Computed values

Measurements on NiGe (Pnma) find a volume of 13.40 Å³/atom (diffraction). Calculations on MnP-type NiGe with GGA-PBE yield a cell volume per atom of 13.8 Å^3/atom. With PET-OMat-S (machine-learned potential), we obtain for spinel ZnSc₂Se₄ a cell volume per atom of 24.3 Å^3/atom. With HSE06@PBE, we obtain for an isolated sheet of WSeTe (P3̄m1, no. 164) (3 layers) a computed bandgap energy of 1.08 eV. With HSE06+D3(BJ), we obtain for ordered In₀.₃₇₅Ga₀.₅Al₀.₁₂₅P (Pm, no. 6) a computed largest gap near EF of 1.871 eV and a computed E_LUMO − E_HOMO of 1.871 eV. Calculations on ordered W₀.₈Mo₀.₂ (Fmmm, no. 69) with EAM (force field) yield a cell volume per atom of 15.8 Å^3/atom. With GGA-PBEsol, we obtain for neutral H in an interstitial position in WN (P3̄m1, no. 164) (36-atom cell, W-rich) a formation energy of 1.84 eV. With MACE-MPA-0 (machine-learned potential), we obtain for NbW₂Mo₃ (Amm2, no. 38) (remark: without LO-TO splitting) a highest phonon wavenumber at q = 0 (without LO–TO splitting) of 246 cm^-1. Calculations on BaMoS₄ (I4₁/a, no. 88) with r²SCAN yield a computed direct band gap of 1.388 eV. With rev-vdW-DF2, we obtain for a neutral Pd vacancy in PtPdSi2 (P21/m) (32-atom cell) a density of states N(E) averaged over approximately EF ± 0.4 eV of 0.259 states/eV per atom. With GGA-PBE, we obtain for ordered Ga₀.₅Al₁.₅O₃ (Cm, no. 8) a formation energy from the elements of -2.68 eV per atom. Measurements on TiSi2 (Fddd) find a work function of 4 eV. With r²SCAN, we obtain for the (001) surface plane of C49-TiSi₂ (5.3 Å film) a workfunction of 4.50 eV. With GGA-PBEsol, we obtain for the (110) surface of YPtBi (F-43m) (7.2 Å film) a workfunction of 3.76 eV. Calculations on an isolated sheet of BiScSTe₂ with GGA-PBE (remark: doubtful) yield a valence band maximum below the vacuum level of 5.87 eV. Calculations on the (010) surface plane of In₃PAs₂ (Imm2, no. 44) (19.2 Å film) with optB88-vdW yield a valence band maximum below the vacuum level of 5.09 eV. With GGA-PBE, we obtain for neutral antisite Se on the Sn sublattice in a sheet of ZrSnSe₄ (36-atom cell, from the pure elements) (remark: doubtful) a formation energy of 1.46 eV. With r²SCAN, we obtain for the (112̄0) surface plane of ordered AlP₀.₅As₀.₅ (R3m, no. 160) (6.0 Å film) a valence band maximum below the vacuum level of 5.67 eV. Experiment gives Si0.5Ge0.5 (alloy, amorphous) an optical gap of 1.43 eV (film, hydrogenated a-Si,Ge:H, about 50 at.% Ge, magnetron sputtered, Tauc plot). With GGA-PBEsol, we obtain for SiGe (P1) a computed largest gap near EF of 0.446 eV and a computed E_LUMO − E_HOMO of 0.446 eV. With AM05, we obtain for Zn₄SO₃ (Pm3̄m, no. 221) (remark: doubtful: the cell and its end members may not have kept one structure) a ΔH_mix relative to ZnO (Fm3̄m) and ZnS (Fm3̄m) of 213.9 meV/atom. With GGA-PBE, we obtain for the (112̄0) surface plane of ordered Mg₀.₅Zn₀.₅S₀.₅Se₀.₅ (P3m1, no. 156) (4.0 Å film) an electron affinity χ of 3.27 eV. Experimentally, InTe (I4/mcm) has a formation enthalpy of -71.2 kJ/mol (298.15 K, direct synthesis in a calorimetric bomb). With GGA-PBE, we obtain for InTe (C2/m, no. 12) (remark: doubtful: it includes the strain energy of another functional's geometry) a formation energy from the elements of -0.27 eV per atom. Calculations on W substituting for Ti in Ti2AlN (P63/mmc) (1 in 16) with GGA-PBEsol yield a ΔE_sub of 1.87 eV. With EAM (force field), we obtain for FeMo (Pm-3m) a cell volume per atom of 13.6 Å^3/atom. With GGA-PBE, we obtain for Se substituting for Br in LiCrPBr (P3m1) (1 in 9) a net spin magnetisation per cell of 26 Bohr magnetons and a highest spin moment of any atom of 3.390 Bohr magnetons. Calculations on neutral antisite P on the Sb sublattice (site 2 of 2) in ordered InP₀.₂₅As₀.₂₅Sb₀.₅ (R3m, no. 160) (32-atom cell) with GGA-PBEsol yield a mean outward relaxation of the nearest neighbours around the defect of -0.184 Å and a maximum host-atom displacement Δr_max of 0.204 Å.